Calculated properties

* Mn3Fe6Si2Ge [Immm]: GGA-PBEsol average distance d_avg from Ge to the 8 nearest atoms 2.435 angstrom
* DyCu4Al8 [C2/m, monoclinic], palladium at the copper position (Pd_Cu), 1 in 8: GGA-PBEsol energy of substitution -1.6 eV
* InB5N4As2 [Cm], neutral B vacancy (site 1 of 5), 36-atom cell: r²SCAN maximum host-atom displacement 0.511 angstrom
* Mn2Fe [C2/c]: r²SCAN mean atomic volume 10 Å³ per atom
* K3BP2 [C2/c, monoclinic], (110) slab, 12.3 Å film: LDA electron affinity 1.8 eV
* ZnCd5Se3Te3 [Pm, monoclinic]: GGA-PBEsol average distance d_avg from Te to the 4 nearest atoms 2.761 angstrom
* sillimanite (Al2SiO5) [Pnma], As substituting for Al (6-fold site), 1 in 8: r²SCAN computed widest gap in the density of states around E_F 3.789 eV, computed HOMO-LUMO gap 3.789 eV [lab value: undoped Al2SiO5 (Pnma): band gap = 9.1 eV (single crystal, XPS valence edge plus core-level electron energy loss onset)]
* MgZr3Ir2NiAlGa [Pm, monoclinic]: GGA-PBEsol average DOS within approximately ±0.4 eV of the Fermi level 0.587 states/eV per atom, energy of mixing ΔE_mix (reference states: MgZr3Ir2NiAl2 and MgZr3Ir2NiGa2, both in space group Amm2) -0.619 meV per atom
* LaScAgGa, (110) film, about 13 Å thick, with In for the outermost Ga: r²SCAN work function Φ 3.2 eV
* La5AgIn4 [P4/mmm, tetragonal], (110) slab, 10.4 Å film: r²SCAN surface energy σ 0.8 J/m²
* Zr2AuZn [P4/mmm, tetragonal], neutral zinc on the gold site (Zn_Au), 32-atom cell, from the pure elements: HSE (remark: doubtful: it includes the strain energy of another functional's geometry) energy of formation 0.4 eV
* inverse Heusler Mn2CoAl: BLYP (remark: doubtful) computed HOMO-LUMO gap 0.000 eV